First-principles data

Calculations on TaTi4CN4 (No. 156) with PBEsol+SOC (remark: doubtful: the run may have ended in a false, metastable or unconverged electronic or spin state) yield a net magnetic moment μ of 0.2 Bohr magnetons per atom.
Calculations on HfAgNiCu (No. 47) (keeping the HfRhNiCu lattice) with r²SCAN+rVV10 yield a net magnetic moment μ of 0.0 Bohr magnetons per atom.
Calculations on CaVBr5Cl (No. 1) with r²SCANh yield a net magnetic moment μ of 0.1 Bohr magnetons per atom.
With HSE, we obtain for VWCo2Sb2 (No. 115) a net magnetic moment μ of 0.5 Bohr magnetons per atom.
Calculations on Gd3AlC (Pm-3m) (-1.2% biaxial strain in the (001) plane) with HSE yield a net magnetic moment μ of 4.2 Bohr magnetons per atom.
Calculations on TiAg3 (No. 194) ((0001) in-plane biaxial strain of +2%, no out-of-plane cell relaxation) with HSE yield a net magnetic moment μ of 0.5 Bohr magnetons per atom.
Calculations on Co2FeAl (No. 225) (-2% equibiaxial strain in (001)) with r²SCAN+rVV10 yield a net magnetic moment μ of 1.3 Bohr magnetons per atom. When unstrained Co2FeAl (Fm-3m) is measured, the saturation moment per atom is 1.175 μB (polycrystal, 10 K, M-H loop).
Calculations on Cs2KRuH6 (Fm-3m) with r²SCAN+rVV10 yield a net magnetic moment μ of 0.1 Bohr magnetons per atom.
With r²SCAN+rVV10, we obtain for TiPt2Se4Te2 (No. 164) a net magnetic moment μ of 0.0 Bohr magnetons per atom.
With GGA-PBEsol, we obtain for paramontroseite vanadium(IV) oxide (No. 62) (-1% equibiaxial strain in (001)) a net magnetic moment μ of 0.3 Bohr magnetons per atom.
Calculations on Mn2CoIn (No. 216) (-1% equibiaxial strain in (111)) with r²SCAN (remark: not the ground state) yield a net magnetic moment μ of 2.1 Bohr magnetons per atom. When unstrained Mn2CoIn (F-43m) is measured, the saturation moment per atom is 0.475 μB (polycrystal, 5 K, SQUID).
With DFT-LDA, we obtain for MoFe2ScN (No. 123) (keeping the MoFe2GaN lattice) a net magnetic moment μ of 0.6 Bohr magnetons per atom.